Calculations on PbCaZr₂O₆ in P4/mmm, No. 123 with DFT (LDA) yield a formation energy of -3.08 eV atom⁻¹.
Calculations on Ba₃SrNb₂O₉ in P-3m1, No. 164 (+1.5% (0001) biaxial strain) with DFT-PBE yield an E_strain of 3.807 meV atom⁻¹ and an average in-plane stress (tensile positive) of 2.609 GPa.
Calculations on TiSiO₄ in F-43m, No. 216 with DFT-r2SCAN (remark: without LO-TO splitting) yield a highest Γ-point phonon frequency of 1098 cm^-1.
With revPBE, we obtain for Ta₂NbMoC₄ in C2/m, No. 12 (remark: doubtful: it includes the strain energy of another functional's geometry) a formation energy of -0.48 eV atom⁻¹.
With DFT-r2SCAN, we obtain for a sheet of VOCl (-2% biaxial strain in its plane) a mean nearest-neighbour (NN) spacing of 2.086 angstrom, a vertical height h between the lowest and highest atoms of 5.345 angstrom, a minimum first-shell coordination distance d_min of V of 1.947 angstrom and a largest V–ligand distance in the first coordination shell of 2.365 angstrom.
With PET-OMAD-S (machine-learned potential), we obtain for TiWO5 in Amm2 (-1.2% biaxial strain in the (001) plane) a volume per atom of 12.7 Å3/atom.
With LAK, we obtain for Al₄PAs₃ in Pmm2, No. 25 a volume per atom of 22.8 Å3/atom.
With DFT-PBE, we obtain for CuZn₃SbO₆ in R-3c, No. 167 (remark: doubtful) a near-Fermi-level density of states (DOS, window half-width ≈ 0.4 eV) of 0.115 states/eV per atom.
With SevenNet-0 (machine-learned potential), we obtain for AlI₃O₉ in P6₃, No. 173 a formation energy of -0.91 eV atom⁻¹.
With DFT (LDA), we obtain for InBN₂ in P3m1, No. 156 (under 6 GPa pressure) a calculated band gap of 0.92 eV.
With DFT-PBE, we obtain for SnWO₅ in Pm, No. 6 (+2.4% [001] uniaxial strain) an E_strain of 2.026 meV atom⁻¹ and a σ_uniaxial (tensile > 0) of 1.835 GPa.
Calculations on ZnS in P63/mmc with DFT-PBEsol yield a volume per atom of 16.0 Å3/atom. As measured, ZnS (P63mc) has a volume of 19.81 Å³/atom (diffraction).